DFT results

Task: estimate the HSE06 result for CdHgZn4S2Te4 (space group C222, no. 21).
Answer: computed energy gap 1.35 eV

Q: What does HISS give for ZrAlSe (space group P4/nmm, no. 129)?
A: The atomic volume is 19.5 Å³ per atom.

Task: estimate the HSE06 result for MgHg3S2SeTe (space group Cm, no. 8).
Answer: m_e* 0.07 m_0

Q: What does r²SCAN give for CaPN (space group P21/m)?
A: The shear modulus (VRH average) is 45.18 GPa, the E_VRH is 113.6 GPa, the Hill-averaged Poisson ratio is 0.257, the aggregate compressional wave velocity V_P is 6.985 km s⁻¹, the v_t (polycrystal) is 3.993 km s⁻¹ and the Debye temperature (elastic) is 517.6 K.

Task: estimate the LDA result for RuCuBi2O6 (space group R3, no. 146) (remark: not the ground state; doubtful).
Answer: atomic volume 11.9 Å³ per atom

Task: estimate the r²SCAN-L result for Pb4HgSe2Te3 (space group R3m).
Answer: atomic volume 31.9 Å³ per atom

Q: What does LDA give for HfZr2Ag (space group P4/mmm, no. 123)?
A: The atomic volume is 20.0 Å³ per atom.

Task: estimate the HSE06 result for WAlO4 (space group Cmmm) (-4.5% uniaxial strain along [001]).
Answer: atomic volume 9.6 Å³ per atom
Experiment gives unstrained WAlO4 (C2/m) a volume of 9.78 Å³/atom (diffraction).

Task: estimate the PBEsol result for HfZr2TiN2 (space group Pm, no. 6).
Answer: aggregate compressional wave velocity V_P 6.351 km s⁻¹, v_t (polycrystal) 3.518 km s⁻¹ and Debye temperature (elastic) 476.9 K

Q: What does HISS give for Rb2NaCaF6 (space group Fm-3m, no. 225) (pressurized to 12 GPa)?
A: The lowest zone-center optical phonon frequency (negative if imaginary) is -64.17 cm^-1.

Task: estimate the PBEsol result for RuRhP (space group F-43m, no. 216).
Answer: stiffness matrix element C44 42.73 GPa, Hill-averaged Poisson ratio 0.364, aggregate compressional wave velocity V_P 6.240 km s⁻¹, v_t (polycrystal) 2.888 km s⁻¹ and Debye temperature (elastic) 404.1 K

Q: What does PBEsol give for TiTa2V3N6 (space group P3m1)?
A: The DOS within ~0.4 eV of E_F is 0.344 states/eV per atom, the shear modulus (VRH average) is 238.9 GPa, the E_VRH is 579.9 GPa, the stiffness matrix element C11 is 621.9 GPa, the stiffness matrix element C12 is 196.3 GPa and the stiffness matrix element C13 is 136.4 GPa.

Task: estimate the PBEsol result for GaScGe2O7 (space group C2, no. 5) (remark: doubtful).
Answer: directional harmonic mean hole mass ⟨1/m_h*⟩⁻¹ 1.652 m_0

Q: What does LDA+U give for CoNiTe2O2 (space group P4mm, no. 99) (ε_biax = +1.2% in the (001) plane)?
A: The net magnetization is 0.66 μB per atom.

Task: estimate the LDA result for TaCuGeSi (space group P4/nmm) (on the lattice of HfCuGeSi).
Answer: DOS within ~0.2 eV of E_F 0.238 states/eV per atom

Task: estimate the HISS result for Al2Pt (space group I4/mcm).
Answer: atomic volume 16.0 Å³ per atom
As measured, Al2Pt (Fm-3m) has a volume of 17.20 Å³/atom (diffraction).

Q: What does r²SCAN give for Ba2Br5 (space group Ibam) (-1.5% biaxial strain in the (001) plane)?
A: The strain energy is 2.737 meV per atom and the average of the two in-plane principal stresses (tension taken as positive) is -0.911 GPa.

Q: What does MACE-MPA-0 (machine-learned potential) give for SnGe3 (space group P3m1, no. 156) (-3% uniaxial strain parallel to [11-20])?
A: The strain energy is 6.049 meV per atom and the σ_uniaxial (tensile > 0) is -2.463 GPa.

Q: What does HSE12 give for CdMg3S4 (space group R3m) (at 0.5 GPa)?
A: The computed direct band gap is 3.665 eV.

Q: What does r²SCAN give for gallium niobate (GaNbO4) (space group F-43m, no. 216) (+1.5% [110] uniaxial strain, lateral dimensions fixed)?
A: The lowest zone-center optical phonon frequency (negative if imaginary) is 62.43 cm^-1, the mean electronic dielectric constant ε_∞ is 2.355 and the long-wavelength index of refraction (isotropic average) is 1.534.

Q: What does HSE06+D3 give for TeSe2 (space group R-3m, no. 166) (+1.5% [1-100] uniaxial strain, lateral dimensions fixed)?
A: The computed direct band gap is 0.613 eV, the strain energy is 1.621 meV per atom and the σ_uniaxial (tensile > 0) is 1.194 GPa.

Q: What does LDA give for MgAl2B6 (space group P6/mmm, no. 191)?
A: The DOS within ~0.2 eV of E_F is 0.093 states/eV per atom.

Q: What does PBEsol give for Lu2GaTe (space group R-3m, no. 166)?
A: The bulk modulus B_0 is 67 GPa.

Task: estimate the MACE-MPA-0 (machine-learned potential) result for SrIr2O6 (space group P-31m).
Answer: stiffness matrix element C44 26.32 GPa, Hill-averaged Poisson ratio 0.339, aggregate compressional wave velocity V_P 4.138 km s⁻¹, v_t (polycrystal) 2.045 km s⁻¹ and Debye temperature (elastic) 279.4 K